Relaxed structures from a DFT study of AlN (P63mc) with Si on 6.25% of the Al sites (3.0×10²¹ cm⁻³); periodic array of neutral dopants, at the undoped r2SCAN lattice

They can include metastable forms, forms that only their symmetry keeps from distorting, and reference structures, such as a clean host or a free molecule. Many lattices were held, and may come from another functional.

A doped cell (15 Al, 16 N and 1 Si atoms, net moment 1 μB), relaxed in r2SCAN on the undoped crystal's lattice:
32
Lattice="3.1071 -5.3816 0 -6.2141 0 0 0 0 -9.9581" pbc="T T T"
Si -3.107 -3.786 -9.883
Al -4.739 -0.877 -9.91
Al -1.476 -0.877 -9.91
N -3.107 -3.566 -8.084
N 0 -3.583 -8.064
N -4.654 -0.9 -8.017
N -1.56 -0.9 -8.017
Al -1.551 -4.491 -7.464
Al 1.551 -4.491 -7.464
Al -3.107 -1.777 -7.458
Al 0 -1.784 -7.447
N -1.558 -4.482 -5.572
N 1.558 -4.482 -5.572
N -3.107 -1.797 -5.56
N 0 -1.788 -5.553
Al -3.107 -3.583 -4.972
Al 0 -3.584 -4.993
Al -4.653 -0.899 -4.966
Al -1.561 -0.899 -4.966
N -3.107 -3.599 -3.085
N 0 -3.587 -3.115
N -4.646 -0.903 -3.059
N -1.568 -0.903 -3.059
Al -1.544 -4.478 -2.518
Al 1.544 -4.478 -2.518
Al 0 -1.801 -2.501
Al -3.107 -1.827 -2.426
N -1.549 -4.435 -0.618
N 1.549 -4.435 -0.618
N 0 -1.819 -0.628
N -3.107 -1.93 -0.498
Al 0 -3.555 -0.01

A doped cell (Al15SiN16), relaxed in r2SCAN on the undoped crystal's lattice:
{"group": "P3m1", "cell": {"a": 6.214, "c": 9.958}, "sites": [["Al", "1b", "1/3", "2/3", 0.245], ["Al", "1b", "1/3", "2/3", 0.7483], ["Al", "1c", "2/3", "1/3", 0.501], ["Al", "3d", 0.1607, 0.3214, 0.9975], ["Al", "3d", 0.167, 0.3339, 0.4992], ["Al", "3d", 0.33, 0.165, 0.7507], ["Al", "3d", 0.3363, 0.1682, 0.2506], ["N", "1b", "1/3", "2/3", 0.0547], ["N", "1b", "1/3", "2/3", 0.5568], ["N", "1c", "2/3", "1/3", 0.3128], ["N", "1c", "2/3", "1/3", 0.8203], ["N", "3d", 0.1665, 0.333, 0.307], ["N", "3d", 0.1674, 0.3349, 0.8067], ["N", "3d", 0.3341, 0.1671, 0.5602], ["N", "3d", 0.3594, 0.1797, 0.0585], ["Si", "1c", "2/3", "1/3", 0.0014]]}
